Crystal	Space group	Case	Theory	Remark	me* [m_0]	measured
TiSi6C7	R3m, no. 160	uniaxially strained by +1.5% along [0001]	PBEsol	-	1.19	-
gamma-copper monobromide	-	under biaxial strain of +2% in the (111) plane, other dimensions fixed	PBEsol	-	0.11	unstrained CuBr (F-43m): electron mass = 0.21 m_e (quoted handbook value)
barium titanium tin oxide (BaTi2SnO6)	P4/mmm, no. 123	-	PW91	doubtful	0.62	-
SnC	P63mc	+3% biaxial strain in the (0001) plane	GLLB-SC	-	0.06	-